With MACE-MPA-0 (machine-learned potential), we obtain for Nb₂TiVSi₄ (Pmm2, no. 25) (+2.4% [100] uniaxial strain, lateral dimensions fixed) (remark: doubtful: it relaxed to a cell whose proportions differ from the given one's by over 8%) a strain energy per atom of 6.179 meV per atom and an applied uniaxial stress (σ > 0 for tension) of 5.348 GPa.
Calculations on ZnCl₂ (R-3m, no. 166) with LDA yield a cell volume per atom of 19.8 Å³ per atom. Measurements on ZnCl2 (P21/c) find a volume of 25.33 Å³/atom (diffraction).
With CHGNet 0.3.0 (machine-learned potential), we obtain for HfTiTaN3 (P-3m1) (+1.5% biaxial strain in the (0001) plane) a strain energy per atom of 2.664 meV per atom and a mean in-plane stress (negative in compression) of 2.720 GPa.
Calculations on body-centered cubic Nb with CHGNet 0.3.0 (machine-learned potential) yield a cell volume per atom of 18.5 Å³ per atom. Experimentally, it has a volume of 17.98 Å³/atom (diffraction).
With PBEsol, we obtain for half-Heusler YPtSb ((001) plane strained biaxially by -2%) a mass per unit volume of 9.900 g/cc, a mean nearest-neighbor separation of 2.807 Å, a shortest Sb–neighbor distance in the first coordination shell of 2.807 Å, a distance from Sb to its farthest first-shell neighbor of 2.807 Å and a lattice strain Δd/d_0 of the (001) planes of 1.799 %.
With PBEsol, we obtain for YAlN₂ (R-3m, no. 166) a conduction-band effective mass of 0.31 m₀.
Calculations on Ir₂GeSi (Pmn2₁, no. 31) with PBEsol yield a density of states within about 0.2 eV of the Fermi energy of 0.477 states/eV per atom.
With r2SCAN, we obtain for TiVO₄ (P2₁/c, no. 14) ((001) plane strained biaxially by +1%) (remark: doubtful) a density of states within about 0.4 eV of the Fermi energy of 0.342 states/eV per atom and a spin polarisation near the Fermi level of 97.67 %.
Calculations on a two-dimensional crystal of YZrCl₂ (+3.6% equibiaxial in-plane strain) with r2SCAN yield a frequency of the lowest Γ-point optical mode (negative values denote imaginary frequencies) of 78.02 cm⁻¹.
Calculations on InSbNi₂O₆ (R3, no. 146) ((0001) plane strained biaxially by +2%, remaining dimensions unchanged) with PBEsol yield a largest atomic spin magnetic moment of 1.411 μB, a strain energy per atom of 11.27 meV per atom and a mean in-plane stress (negative in compression) of 7.904 GPa. Experiment gives unstrained InSbNi2O6 (trigonal corundum-related Ni3TeO6 type, R3) an ordered moment of 1.89 μB (for Ni, 1.7 K, neutron powder diffraction).
Calculations on NbW₂Mo₃ (C2/m, no. 12) ((010) plane strained biaxially by -0.8%) with r2SCAN yield a cell volume per atom of 16.0 Å³ per atom.
Calculations on HfTi₃Si₄ (P2₁/m, no. 11) (P21/m-type order, 40% pairs of dissimilar atoms) with r2SCAN yield a mass per unit volume of 5.882 g/cc, a mean nearest-neighbor separation of 2.497 Å, an a of 5.058 Å, a b of 3.667 Å, a lattice parameter c of 13.22 Å and a conventional-cell β of 90.51 deg.
With PET-MAD-S 1.6 (machine-learned potential), we obtain for B2 AuY (Pm-3m) (remark: without LO-TO splitting) a highest phonon wavenumber at q = 0 (without LO–TO splitting) of 96 cm⁻¹.
With PBE, we obtain for Ce₂SnSiO₈ (I-4m2, no. 119) ((110) plane strained biaxially by +1%) a strain energy per atom of 1.514 meV per atom and a mean in-plane stress (negative in compression) of 1.683 GPa.
Calculations on BN (Fmm2) with PET-OMat-S (machine-learned potential) (remark: doubtful: it includes the strain energy of another functional's geometry) yield a ΔE_f of -1.31 eV/atom. In the lab, BN (hexagonal, P63/mmc) shows a formation enthalpy of -254.4 kJ/mol (298 K).
Calculations on YAlO3 (R-3c) (+1.5% biaxial strain in the (0001) plane) with r2SCAN (remark: without LO-TO splitting) yield a highest phonon wavenumber at q = 0 (without LO–TO splitting) of 754 cm⁻¹.
Calculations on Ba₂ZnTeO₆ (Fm-3m, no. 225) ((001) plane strained biaxially by +2%) with PBEsol yield a strain energy per atom of 4.135 meV per atom and a mean in-plane stress (negative in compression) of 2.448 GPa.
Calculations on TiSiO4 (F-43m) (on the lattice of ZrSiO4) with MACE-MPA-0 (machine-learned potential) yield a polycrystalline longitudinal sound velocity of 7.682 km s⁻¹, a polycrystalline transverse sound velocity of 4.280 km s⁻¹ and a θ_D from the mean sound velocity of 491.0 K.
With optB88-vdW, we obtain for CuGaSSe (P-6m2, no. 187) (remark: doubtful: it includes the strain energy of another functional's geometry) a ΔE_f of -0.30 eV/atom.
With vdW-DF2, we obtain for PbSiO₃ (Pm-3m, no. 221) a Hill-averaged Poisson ratio of 0.259, a polycrystalline longitudinal sound velocity of 6.147 km s⁻¹, a polycrystalline transverse sound velocity of 3.505 km s⁻¹ and a θ_D from the mean sound velocity of 517.1 K.
Calculations on bcc Al with SevenNet-l3i5 (machine-learned potential) (remark: doubtful: the cell is unstable against strain in DFT) yield an elastic stiffness coefficient c11 of 38.79 GPa, an elastic stiffness coefficient c12 of 71.63 GPa and an elastic stiffness coefficient c44 of 20.58 GPa.
Calculations on zinc-blende ZnSe (F-43m) with r2SCAN+rVV10 yield a ΔE_f of -0.82 eV/atom. Measurements on it find a formation enthalpy of -164.54 kJ/mol (298 K).
With r2SCAN, we obtain for Cs2PtCl3F3 (Fmm2) a ΔE_f of -1.93 eV/atom.
With PET-OMAD-S (machine-learned potential), we obtain for BaSrTi₂O₆ (P4mm, no. 99) (-1.2% uniaxial deformation along [100]) (remark: without LO-TO splitting) a highest phonon wavenumber at q = 0 (without LO–TO splitting) of 745 cm⁻¹.
With PBE, we obtain for GeSi₃ (Cm, no. 8) (+2% uniaxial deformation along [001]) a direction-averaged hole mass m_h (harmonic mean) of 0.256 m₀, a strain energy per atom of 3.322 meV per atom and an applied uniaxial stress (σ > 0 for tension) of 2.293 GPa.
Calculations on MnFe₄Pt₂Co₃ (Pm, no. 6) with PBE yield a density of states within about 0.2 eV of the Fermi energy of 0.601 states/eV per atom, a spin polarisation near the Fermi level of -34.93 % and a largest atomic spin magnetic moment of 3.373 μB.
Calculations on ZrTa2 (I4/mmm) (-1.5% uniaxial strain along [001]) with EAM (force field) yield a frequency of the lowest Γ-point optical mode (negative values denote imaginary frequencies) of 125.9 cm⁻¹.
Calculations on L11 PtCu (+1% uniaxial deformation along [0001]) with PET-OMat-S (machine-learned potential) yield a cell volume per atom of 14.0 Å³ per atom.
With PBEsol, we obtain for LuSi₂TaO₈ (I-4m2, no. 119) (lattice fixed to that of LaSi₂TaO₈) a mean nearest-neighbor separation of 1.755 Å and a Lu-site bond length averaged over the 8 nearest neighbours of 2.317 Å.
Calculations on MgZn₅Te₆ (R3, no. 146) with HSE06 yield a computed electronic band gap of 2.30 eV.
With LDA, we obtain for Sc₂Se₃ (R-3m, no. 166) a conduction-band effective mass of 0.52 m₀.
Calculations on Mg₂ZnO₃ (P-3m1, no. 164) ((0001) plane strained biaxially by +1%) with PBEsol (remark: without LO-TO splitting) yield a highest phonon wavenumber at q = 0 (without LO–TO splitting) of 604 cm⁻¹.